First-principles data

Crystal & Symmetry & Case & Method & Result & measured \\
\hline
Mg3ZnS4 & P-43m & - & DFT-HSE06 & E$_{form}$ -1.41 eV per atom & - \\
LaAgTe2 & P3m1 & - & DFT-r2SCAN & G 13 GPa; E 36 GPa & - \\
spinel LiTi2O4 & Fd-3m & (111) surface & DFT-r2SCAN & surface energy per unit area 1.20 J/m² & - \\
K2Mg3S4 & P2/c & - & DFT-r2SCAN & mass per unit volume 2.04 g/cm3; energy relative to competing phases 9 meV atom⁻¹; E$_{coh}$ per atom 3.65 eV per atom & - \\
Rb$_2$Sn$_2$O$_3$ & Pnma, #62 & - & Boltzmann equation in r²SCAN+rVV10 & off-diagonal share of the lattice thermal conductivity at 300 K from r2SCAN Boltzmann transport 16.51 %; lattice thermal conductivity anisotropy ratio κ$_{max}$/κ$_{min}$ at 300 K (BTE, r2SCAN) 4.76; lattice thermal conductivity along the least conductive direction at 300 K (BTE, r2SCAN) 0.41 W/m·K; average relative linewidth ⟨Γ/ω⟩ at 300 K from the r2SCAN phonon Boltzmann equation 4.69 %; r²SCAN+rVV10 κ$_l$,avg at T = 300 K 1.14 W/m·K & - \\
Cu$_2$ZnSnSe$_2$S$_2$ & Pmn2$_1$, #31 & - & DFT-r2SCAN & E$_{form}$ -0.52 eV per atom & - \\
double perovskite Y$_2$NiMnO$_6$ & - & - & r²SCAN+U & magnetic moment per atom 0.50 μ_B/atom & saturation moment per atom = 0.497 μB (polycrystal, 5 K, magnetization up to 5 T) \\
ZnAl2GeN4 & Pmn21 & - & r²SCAN+D4 & atomic volume 10.8 Å3/atom & - \\
K$_2$GeSi$_6$O$_{15}$ & P$\bar{1}$, #2 & - & DFT-r2SCAN & G 46 GPa; E 115 GPa & - \\
TaBe & Cmcm, #63 & - & DFT-r2SCAN & majority-minus-minority spin polarisation of the current 0.00 %; smallest unscreened plasma frequency for any polarisation direction 4.67 eV; ħω_p (largest principal component) 6.18 eV; resistivity–MFP product 8.9 10⁻¹⁶ Ω m²; resistivity times electron mean free path along the axis where the product is smallest 6.3 10⁻¹⁶ Ω m²; resistivity–mean free path product along the least favorable axis 11.6 10⁻¹⁶ Ω m² & - \\
Cs$_2$Zn$_3$S$_4$ & Ibam, #72 & temperature: 300 & Boltzmann equation in PET-MAD, on a structure that the potential relaxed and DFT didn't & average κ$_L$ at 300 K (MLIP, BTE) 1.19 W/m·K; lattice thermal conductivity (LTC) along the highest-LTC direction, MLFF-based BTE, 300 K 1.42 W/m·K; lattice thermal conductivity along the least conductive direction at 300 K (BTE, machine-learned potential) 0.91 W/m·K; κ$_{ph}$ anisotropy ratio (max/min, 300 K, MLFF + BTE) 1.57; direction-averaged LTC in the isotopically pure limit at 300 K (MLP-based phonon BTE) 1.20 W/m·K; mode-averaged relative phonon linewidth ⟨Γ/ω⟩ (MLFF + BTE, 300 K) 3.64 % & - \\
Ti$_4$SnSb & I4mm, #107 & - & DFT-r2SCAN & mass per unit volume 6.28 g/cm3; energy relative to competing phases 21 meV atom⁻¹; E$_{coh}$ per atom 4.54 eV per atom; electronic DOS g(E$_F$) 0.53 per eV per atom & - \\
AcPtAl & Pnma, #62 & - & r²SCAN, intrinsic part, bands filled at 300 K & spin Hall conductivity (r2SCAN) 658 ħ/e S/cm; r2SCAN spin Hall conductivity with spin polarization parallel to the spin current 382 ħ/e S/cm & - \\
B27-TiB & - & - & DFT-r2SCAN & electrical resistivity at 300 K 15.8 μΩ cm & resistivity = 40 μΩ cm (rhombic) \\
Li$_4$CdIn$_3$ & P$\bar{4}$m2, #115 & - & r²SCAN+rVV10 & mass per unit volume 5.29 g/cm3; energy relative to competing phases -13 meV atom⁻¹; E$_{coh}$ per atom 2.33 eV per atom; electronic DOS g(E$_F$) 0.18 per eV per atom & - \\
PdInSn$_2$ & P4/mmm, #123 & - & r²SCAN+rVV10 & G 8 GPa; E 23 GPa & - \\
Ca$_3$CdTe$_4$ (210) surface & P$\bar{4}$3m, #215 & - & r²SCAN+rVV10 & surface energy per unit area 0.50 J/m² & - \\
Na$_2$AuP & Cmcm, #63 & - & DFT-r2SCAN & magnetic moment per atom 0.00 μ_B/atom & - \\
BiTiRuO6 & P312 & - & DFT-r2SCAN & maximum magnetic moment on an individual atom 1.54 μ_B; spontaneous magnetization 0.00 T; lowest energy among non-FM spin configurations, referenced to FM -32 meV per magnetic atom & - \\
CoSbS & P2$_1$3, #198 & - & DFT-HSE06 & calculated minimum direct energy gap 1.58 eV & CoSbS (Pbca): optical gap = 0.62 eV (roughly, below 200 K, by extrapolating the optical absorption edge, on a single crystal) \\
Zn$_2$HfO$_4$ & P4$_1$22, #91 & - & r²SCAN0 & low-frequency dielectric constant 13.9 & - \\
BaHgSn & P6$_3$/mmc, #194 & gap: HSE06, wavelength: 248, period: 100, width: 30, height: 150 & PBEsol, with independent particles & Re(ñ) of the film at 248 nm 1.49; thin-film extinction coefficient (k) at λ = 248 nm 2.15 & - \\
Nb$_2$Mo & I4/mmm, #139 & - & r²SCAN+rVV10 & magnetic moment per atom 0.00 μ_B/atom & - \\
Ca$_3$CdO$_4$ & Cmmm, #65 & - & DFT-HSE06 & calculated minimum direct energy gap 4.48 eV; bandgap calculated with spin–orbit coupling (SOC) 4.19 eV; mass per unit volume 4.54 g/cm3; energy relative to competing phases 2 meV atom⁻¹ & - \\